| compound | space group | functional | V/N [Å³/atom] | observed |
|---|---|---|---|---|
| Y3AmS6 | P21/m | DFT-r2SCAN | 23.6 | - |
| CaCoRuO6 | P312 | r2SCAN+U | 11.9 | - |
| AuSrSb | #109 | r2SCAN+rVV10 | 28.3 | AuSrSb (P63/mmc): volume 27.40 Å³/atom (diffraction) |
| Y2PtGe6 | Cmce | DFT-r2SCAN | 19.8 | - |
| Mg2Zr3NiIr2Al | Amm2 | DFT-r2SCAN | 17.7 | - |
| Au3Pd6Te | #11 | DFT-r2SCAN | 16.5 | - |
| AuPd2La2 | #127 | DFT-r2SCAN | 23.7 | - |
| LiSbSeS | Cc | DFT-r2SCAN | 23.4 | - |
| WRu2Ir | Ama2 | DFT-r2SCAN | 14.2 | - |
| AgIn(SeO3)2 | Pnma | DFT-r2SCAN | 14.6 | - |
| Y3Ga3Al2 | Cmcm | DFT-r2SCAN | 21.3 | - |
| Zn6ZrSc5 | #65 | DFT-r2SCAN | 18.5 | - |
| MgBiKI6 | #149 | r2SCAN+rVV10 | 42.4 | - |
| IrRh2Co | #119 | DFT-r2SCAN | 13.3 | - |
| TlNaCs2Cl4 | #10 | r2SCAN+rVV10 | 33.6 | - |
| PuTiF7 | P21 | DFT-r2SCAN | 15.2 | - |
| CrVP4 | #8 | DFT-r2SCAN | 13.1 | - |
| C2H8Br2N4S2Se | P21/c | r2SCAN+rVV10 | 13.6 | volume 13.92 Å³/atom (diffraction) |
| UEu2CaN4 | #139 | DFT-r2SCAN | 15.7 | - |
| SnNiRb2Br6 | #225 | r2SCAN+U+rVV10 | 31.9 | - |
| C6H5IN2O2 | P-1 | r2SCAN+rVV10 | 11.3 | volume 11.78 Å³/atom (120 K, diffraction) |
| LaCF | C2/m | DFT-r2SCAN | 16.6 | - |
| Li8ZrO6 | R-3 | DFT-r2SCAN | 8.8 | - |
| Bi3Ga3Y10 | #189 | DFT-r2SCAN | 27.8 | - |
| CuPt4Ti3 | #51 | DFT-r2SCAN | 14.9 | - |
| SnBeCs2Se4 | #70 | r2SCAN+rVV10 | 33.3 | - |
| Sr2Zn3In | Cm | DFT-r2SCAN | 25.3 | - |
| InMg5Sc2 | #38 | DFT-r2SCAN | 22.3 | - |
| MnYO4 | #141 | r2SCAN+U | 13.1 | - |
| RbGeNbS5 | #2 | r2SCAN+rVV10 | 25.0 | - |
| AcPm2K3Se6 | #12 | r2SCAN+rVV10 | 31.4 | - |
| LaSr4Se5 | #139 | r2SCAN+rVV10 | 29.8 | - |